DFT results

Ti(IO3)4 [P-1] | r²SCAN+rVV10 | highest phonon frequency 882 cm-1 | highest longitudinal phonon frequency at gamma 869 cm-1 | mean phonon frequency 353 cm-1 | Debye temperature of the mean phonon frequency 677 K | widest phonon gap 59 cm-1 | zero point energy 65.7 meV/atom
Cs2PdAs2 [Cmcm] | r²SCAN+rVV10 | highest phonon frequency 291 cm-1 | mean phonon frequency 103 cm-1 | Debye temperature of the mean phonon frequency 198 K | widest phonon gap 47 cm-1 | zero point energy 19.2 meV/atom | isochoric specific heat at 298 K 0.232 J/(g K)
C8H16Au2N8Zn [C2/m] | r²SCAN+rVV10 | highest phonon frequency 3518 cm-1 | highest longitudinal phonon frequency at gamma 3515 cm-1 | mean phonon frequency 1110 cm-1 | Debye temperature of the mean phonon frequency 2129 K | widest phonon gap 818 cm-1 | zero point energy 206.4 meV/atom
Cu2TiS3 [C2/m] | r2SCAN | highest phonon frequency 408 cm-1 | highest longitudinal phonon frequency at gamma 404 cm-1 | mean phonon frequency 215 cm-1 | Debye temperature of the mean phonon frequency 413 K | widest phonon gap 0 cm-1 | zero point energy 40.0 meV/atom
AgSeF6 [Fm-3m] | r2SCAN (remark: may be too low, without LO-TO splitting) | highest phonon frequency 474 cm-1
Nd2TeS2 [P-3m1] | r²SCAN+rVV10 | highest phonon frequency 310 cm-1 | highest longitudinal phonon frequency at gamma 310 cm-1 | mean phonon frequency 156 cm-1 | Debye temperature of the mean phonon frequency 300 K | widest phonon gap 50 cm-1 | zero point energy 29.1 meV/atom
Hf2TiN [Immm] | r2SCAN | highest phonon frequency 631 cm-1 | mean phonon frequency 255 cm-1 | Debye temperature of the mean phonon frequency 490 K | widest phonon gap 98 cm-1 | zero point energy 47.5 meV/atom | isochoric specific heat at 298 K 0.203 J/(g K)
feldspar-type SrGa2Si2O8 | r2SCAN | highest phonon frequency 1101 cm-1 | highest longitudinal phonon frequency at gamma 1101 cm-1 | mean phonon frequency 446 cm-1 | Debye temperature of the mean phonon frequency 855 K | widest phonon gap 218 cm-1 | zero point energy 82.9 meV/atom
Na3AgO2 [Ibam] | r2SCAN | highest phonon frequency 548 cm-1 | highest longitudinal phonon frequency at gamma 548 cm-1 | mean phonon frequency 235 cm-1 | Debye temperature of the mean phonon frequency 452 K | widest phonon gap 30 cm-1 | zero point energy 43.8 meV/atom
chalcopyrite MgSiN2 [I-42d] | r2SCAN | highest phonon frequency 1014 cm-1 | highest longitudinal phonon frequency at gamma 1014 cm-1 | mean phonon frequency 530 cm-1 | Debye temperature of the mean phonon frequency 1017 K | widest phonon gap 19 cm-1 | zero point energy 98.6 meV/atom; vs lab value: MgSiN2 (Pna21): Debye temperature = 900 K (polycrystal, from elastic constants)
Bi6SnSe10 [R-3m] | r²SCAN+rVV10 | highest phonon frequency 182 cm-1 | mean phonon frequency 101 cm-1 | Debye temperature of the mean phonon frequency 195 K | widest phonon gap 0 cm-1 | zero point energy 18.9 meV/atom | isochoric specific heat at 298 K 0.192 J/(g K)
BiNiSbO6 [P4_2nm] | r²SCAN+U (remark: may be too low, without LO-TO splitting) | highest phonon frequency 743 cm-1
NaP4N7 [C2/c] | r2SCAN | highest phonon frequency 1427 cm-1 | highest longitudinal phonon frequency at gamma 1427 cm-1 | mean phonon frequency 600 cm-1 | Debye temperature of the mean phonon frequency 1151 K | widest phonon gap 87 cm-1 | zero point energy 111.6 meV/atom
ZnGa2SeS3 [P1] | r2SCAN | highest phonon frequency 387 cm-1 | highest longitudinal phonon frequency at gamma 387 cm-1 | mean phonon frequency 210 cm-1 | Debye temperature of the mean phonon frequency 403 K | widest phonon gap 29 cm-1 | zero point energy 39.1 meV/atom
Sn2Se3S [Pm] | r²SCAN+rVV10 | highest phonon frequency 307 cm-1 | highest longitudinal phonon frequency at gamma 307 cm-1 | mean phonon frequency 155 cm-1 | Debye temperature of the mean phonon frequency 297 K | widest phonon gap 0 cm-1 | zero point energy 28.8 meV/atom
tetragonal LiYbF4 | r2SCAN | highest phonon frequency 574 cm-1 | highest longitudinal phonon frequency at gamma 574 cm-1 | mean phonon frequency 288 cm-1 | Debye temperature of the mean phonon frequency 553 K | widest phonon gap 0 cm-1 | zero point energy 53.6 meV/atom